rock-salt lead monotelluride [Fm-3m, No. 225], at 1 GPa by DFT (PBEsol) → cell parameter a 6.397 Å, density 8.495 g/cm³, average nearest-neighbor distance 3.198 Å, distance from lead to the closest atom in its first coordination shell 3.198 Å, longest Pb–neighbour distance in the first coordination sphere 3.198 Å, volume strain ε_V -2.103 %; vs experimental value: PbTe (cubic, Fm-3m) at ambient pressure: a = 6.46 Å (298 K), density 8219 kg/m³, or 8.219 g/cm³ (300 K)
3C-SiC [F-43m], +1% uniaxial strain along [110] by PBE+D3(BJ) → computed min. direct gap 4.512 eV; vs experimental value: unstrained SiC (3C, F-43m): smallest direct gap 5.8 eV (X5v-X1c critical point transition, assigned with band calculation, reflectivity)
zinc germanium dinitride [R-3m, No. 166], -3.6% biaxial strain in the (0001) plane by DFT (PBE) → atomic volume 9.4 A^3/atom; vs experimental value: unstrained ZnGeN2 (Pna21): volume 11.40 Å³/atom (diffraction)
cubic BAs [F-43m], at 2.5 GPa by PBE+D3 → atomic volume 13.5 A^3/atom; vs experimental value: BAs (F-43m) at ambient pressure: volume 13.63 Å³/atom (diffraction)
carbon [Fd-3m, No. 227], +1.6% biaxial strain in the (001) plane by DFT (PBEsol) → atomic volume 5.8 A^3/atom; vs experimental value: unstrained C (Fd-3m): volume 5.67 Å³/atom (303 K, diffraction)
trigonal trimagnesium diantimonide, at 3 GPa by PET-OMAD-S (machine-learned potential) → atomic volume 24.2 A^3/atom; vs experimental value: Mg3Sb2 (P-3m1) at ambient pressure: volume 26.18 Å³/atom (diffraction)
Y2BiAs [P4/mmm, No. 123] by DFT-LDA (remark: doubtful: it includes the strain energy of another functional's geometry) → ΔH_mix relative to YAs (Fm-3m) and YBi (Fm-3m) 91.28 meV per atom
SrCdGe [P-6m2] by DFT (PBEsol) → electronic density of states near the Fermi level (within about 0.2 eV) 0.455 states/eV per atom, average Fermi velocity 4.182 10⁵ m/s, VRH shear modulus G 26.76 GPa, modulus of elasticity (Hill average) 66.58 GPa, C11 104.6 GPa, C12 36.92 GPa